Simulation summary

When IrCo₃Sb₄Te₄ (R3, No. 146) is calculated with LDA+U (remark: doubtful: the gap is so narrow that the bands may be inverted), the hole effective mass m_h* harmonically averaged over directions is 0.250 m₀. We ran TPSS on Al₆Rh₃Ni (Amm2, No. 38) (remark: doubtful: it includes the strain energy of another functional's geometry) and found that its heat of formation is -0.77 eV/atom. When MoWNb₂C₄ (Cm, No. 8) is calculated with DFT-PBEsol, the bulk elastic modulus is 332 GPa. When ZnHg₂ (P3̄m1, No. 164) is calculated with DFT-HSE06 (remark: without LO-TO splitting), the maximum zone-center phonon frequency (no LO-TO splitting) is 142 cm⁻¹. We ran DFT-PBEsol on Ag2ZnPbS4 (I-4) (-1% biaxial strain in the (001) plane) (remark: without LO-TO splitting) and found that its maximum zone-center phonon frequency (no LO-TO splitting) is 296 cm⁻¹. We ran DFT (LDA) on YSc2In3Se6 (C2/m) (remark: doubtful: it includes the strain energy of another functional's geometry) and found that its heat of formation is -1.20 eV/atom. When PbSe2 (Pa-3) is calculated with DFT-r2SCAN, the theoretical band gap E_g is 0.63 eV. We ran DFT-PBEsol on Ni₂Ta (Cmmm, No. 65) and found that its lowest zone-center optical phonon frequency (negative if imaginary) is 98.16 cm⁻¹. When Al₅P₃As₂ (Imm2, No. 44) (at a pressure of 4 GPa) is calculated with TASK, the theoretical smallest direct gap is 2.284 eV. We ran DFT-PBEsol on AgNiP (F-43m) (on the lattice of CuNiP) and found that its magnetic moment is 0.00 μ_B/atom. When ZnRu₂Sc₃ (P4/mmm, No. 123) is calculated with DFT-PBEsol, the heat of formation is -0.52 eV/atom. When Cd5ZnSSe5 (R3) (+1% biaxial strain in the (0001) plane) is calculated with HSE12s (remark: without LO-TO splitting), the maximum zone-center phonon frequency (no LO-TO splitting) is 266 cm⁻¹. We ran SevenNet-0 (machine-learned potential) on ZnRb₂O₂ (Ibam, No. 72) and found that its volume is 19.8 Å3/atom. Experimentally, ZnRb2O2 (P21/c) has a volume of 21.15 Å³/atom (diffraction). When Au₃V (Pm3̄m, No. 221) is calculated with DFT-r2SCAN, the volume is 17.1 Å3/atom. We ran rev-vdW-DF2 on Na2GeBr4 (Cmmm) and found that its heat of formation is -1.39 eV/atom. When SnPt₂Ca (P4/mmm, No. 123) is calculated with DFT-PBEsol, the volume is 18.6 Å3/atom. When Cu₂Ni (I4/mmm, No. 139) is calculated with DFT-PBEsol, the heat of formation is 0.02 eV/atom. We ran PET-OMat-S+D3(BJ) (machine-learned potential) on CdZn5Se6 (R3m) and found that its heat of formation is -0.63 eV/atom. When Sn₂Au₂Ba (I4/mmm, No. 139) (+1.5% shear deformation between [110] and [001]) is calculated with DFT-r2SCAN, the lowest zone-center optical phonon frequency (negative if imaginary) is 42.45 cm⁻¹. We ran DFT-HSE06 on Ba2ZnAl7 (P-4m2) and found that its heat of formation is -0.28 eV/atom. When Cd₃Mg₂SSe₄ (R3m, No. 160) (ε_biax = +1.5% in the (0001) plane) is calculated with rev-vdW-DF2, the theoretical band gap E_g is 0.97 eV. When magnesium indate (P2₁/m, No. 11) is calculated with DFT-r2SCAN, the highest Gamma-point phonon wavenumber of the calculated cell is 688.1 cm⁻¹. We ran rMS-RPBEl on SnPt2S2Te4 (C2/m) (remark: doubtful: it includes the strain energy of another functional's geometry) and found that its heat of formation is -0.33 eV/atom. When L12 Pd₃Fe (Pm3̄m, No. 221) (ε_biax = +1.5% in the (110) plane) is calculated with DFT-r2SCAN, the lowest zone-center optical phonon frequency (negative if imaginary) is 118.5 cm⁻¹. When Pb₄Fe₂RuIrSr₂ (C222, No. 21) is calculated with DFT-HSE06, the theoretical band gap E_g is 0.00 eV. We ran SevenNet-0 (machine-learned potential) on MoTa₅CN₅ (P3m1, No. 156) (remark: without LO-TO splitting) and found that its maximum zone-center phonon frequency (no LO-TO splitting) is 676 cm⁻¹. We ran DFT-HSE06 on Cu₃AsTe₂Se₂ (C2, No. 5) (remark: doubtful) and found that its theoretical band gap E_g is 0.26 eV. We ran rVV10 on selenium disulphide (C2, No. 5) (+1.5% uniaxial strain parallel to [010]) and found that its theoretical smallest direct gap is 1.840 eV. When Al₃B₃P₄As₂ (P3m1, No. 156) is calculated with DFT (LDA) (remark: doubtful: the gap is so narrow that the bands may be crossed or inverted), the theoretical band gap E_g is 0.04 eV. When NiPd₂ (I4/mmm, No. 139) (+2% uniaxial strain parallel to [001]) is calculated with DFT-r2SCAN, the volume is 13.7 Å3/atom. When TiCsO₆I (P312, No. 149) (-3% equibiaxial strain in (0001), other strain components zero) is calculated with r2SCAN+D3(BJ) (remark: without LO-TO splitting), the maximum zone-center phonon frequency (no LO-TO splitting) is 729 cm⁻¹. When Ti2Pt (I4/mmm) is calculated with DFT-PBEsol, the heat of formation is -0.72 eV/atom.